First-principles data

Na2Cd3GeTe3Se3 (P1) was studied in r²SCAN, where its heat of formation equals -0.68 eV atom⁻¹.
Within phonons at Γ and the response to a field (r2SCAN+rVV10), MgTe (Fm3̄m) (temperature: 900, bands: hse06, carriers: electrons, doping: 19) is found to have a static dielectric constant ε_s (AMSET input) of 21.6 and a polar phonon effective energy ħω_eff of 32 meV.
MgPmGe (I4/mmm) was studied in r²SCAN, where its r2SCAN plasma frequency equals 2.90 eV, its electrical resistivity of a square nanowire 8 nm wide at room temperature (r2SCAN) equals 63.9 micro-ohm cm, its phonon-limited resistivity at 77 K from the Ziman formula (r2SCAN) equals 7.54 micro-ohm cm, its Drude momentum relaxation time at room temperature calculated with r²SCAN equals 12.7 fs, its phonon-limited (1/ρ)(dρ/dT) at room temperature from r2SCAN equals 0.358 % per K and its resistivity anisotropy ρ_max/ρ_min equals 2.02.
Ge2As2S7 (Pna21) was studied in Meep, on r2SCAN with the gap of HSE06, where its wire-grid polarisation extinction ratio for 193 nm light equals 39.4 dB and its transmission of the wire grid at 193 nm equals 26 %.
OsTc7N4 (P-3m1) was studied in r²SCAN, where its shear modulus equals 189 GPa and its Young's modulus (Y) equals 485 GPa.
Within r²SCAN, the (133) surface of Fe2Pd6Cu (Fmmm) is found to have a WF of 4.81 eV.
SnZn₂SiAs₄ (I4̄2m) was studied in r2SCAN+rVV10, where its E_compound − E_competing phases equals 13 meV per atom.
Within r²SCAN, Ga₃In₂O₆N (R3m) is found to have a volume of 11.5 Å^3/atom.
Within HSE, PdGeS (P2₁3) is found to have a calculated band gap of 0.57 eV.
Within r2SCAN+rVV10, WTeI (F-43m) is found to have a bulk elastic modulus of 55 GPa.
Within HSEsol, Mg₃LaSb₃ (P6₃/mmc) is found to have a volume of 30.4 Å^3/atom.
Within Boltzmann equation in r2SCAN, ZnCu₂GeTe₄ (Pc) (temperature: 300) is found to have a mean κ_lat at room temperature obtained by solving the phonon Boltzmann equation with r2SCAN force constants of 7.70 W m-1 K-1, a minimum principal component of κ_ph(300 K) from the BTE at the r²SCAN level of 7.42 W m-1 K-1, a ratio of maximum to minimum directional lattice thermal conductivity at room temperature from the Boltzmann transport equation with the r2SCAN functional of 1.06, a ⟨Γ/ω⟩ (phonon BTE, r2SCAN, 300 K) of 1.18 % and a r2SCAN BTE coherent share of κ_lat at room temperature of 1.39 %. In the lab, ZnCu2GeTe4 (I-4) shows a thermal conductivity of 3.8 W/(m K) (295 K, less the electrons' part, lattice part).
Tl₃GeO₆ (Cmc2₁) was studied in r²SCAN, where its net magnetization equals 0.00 Bohr magnetons per atom.
Within r²SCAN, Ta₃O₅F₄ (P2₁) is found to have a current spin polarization P (majority minus minority) of 0.00 %, a smallest unscreened plasma frequency for any polarisation direction of 2.53 eV, a free-carrier plasma frequency along the direction where it is highest of 2.95 eV, an electron mean free path–resistivity product λρ_0 of 25.4 10⁻¹⁶ Ω m², a ρ_0λ along the optimal transport axis of 23.5 10⁻¹⁶ Ω m² and a (ρλ)_max (worst axis) of 28.0 10⁻¹⁶ Ω m².
Al₃GaN₄ (Pmn2₁) was studied in HSE, where its calculated band gap equals 4.97 eV. In the lab, Al0.75Ga0.25N (alloy, wurtzite, P63mc) shows a band gap of 5.25 eV (film, 300 K, deep-UV photoluminescence).
Within Boltzmann equation in PET-MAD, on a structure that the potential relaxed and DFT didn't, W₃Y₂O₁₂ (P1̄) (temperature: 300) is found to have a mean lattice thermal conductivity κ_L at room temperature (BTE, machine learning potential) of 1.46 W m-1 K-1, a phonon thermal conductivity in the direction of highest conductivity at room temperature from Boltzmann transport calculations with an ML potential of 1.69 W m-1 K-1, a lattice thermal conductivity along the least conductive direction at room temperature (BTE, machine-learned potential) of 1.29 W m-1 K-1, a κ_ph anisotropy ratio (max/min, 300 K, MLFF + BTE) of 1.31, a Tr(κ_L)/3 of the isotope-pure crystal at room temperature from the phonon Boltzmann equation with an ML interatomic potential of 1.46 W m-1 K-1 and a mean relative phonon linewidth at room temperature (BTE, machine-learning potential) of 3.40 %.
RhSrO₃ (111) (Pnma) was studied in r²SCAN, where its E_surf equals 1.34 J/m^2.
Within r²SCAN, m-HfO₂ is found to have a lattice thermal conductivity along the most conductive direction at room temperature (BTE, r2SCAN) of 13.83 W m-1 K-1.
Within r²SCAN, Cu₂MgDy₂ (P4/mbm) is found to have a volume of 21.1 Å^3/atom.
BaGeN₂ (Cmce) was studied in HSE, where its calculated band gap equals 3.41 eV.
Within r²SCAN, Ti2V8O15 (C2/c) is found to have a crystallographic density D_x of 4.91 g/cm3, an E_compound − E_competing phases of -6 meV per atom and an E_coh of 6.37 eV atom⁻¹.
Within LAK, Cu₂ThP₂ (P3̄m1) is found to have a crystallographic density D_x of 7.45 g/cm3 and an E_compound − E_competing phases of -80 meV per atom.
Within AMSET without the carriers' screening of phonons (r2SCAN's bands fitted to HSE06's, with spin-orbit coupling), Hg₂AsP₃ (Pc) (temperature: 600, bands: hse06, carriers: holes, doping: 19) is found to have an AMSET hole drift mobility at T = 600 K of 33 cm²/Vs, an AMSET hole mobility along the second-best axis at 600 K of 27 cm²/Vs, a fraction of hole scattering due to polar phonons in the pure crystal at 600 K of 93 %, a hole POP scattering rate at 600 K (undoped crystal) of 86.5 per ps, a hole drift mobility μ computed using AMSET at a carrier density of 10¹⁹ cm⁻³ and 600 K of 29 cm²/Vs and an electrical conductivity σ computed with AMSET for 10¹⁹ cm⁻³ hole doping at 600 K of 46 S/cm.
chalcopyrite MnGeAs₂ was studied in r2SCAN+rVV10, where its calculated band gap equals 1.04 eV.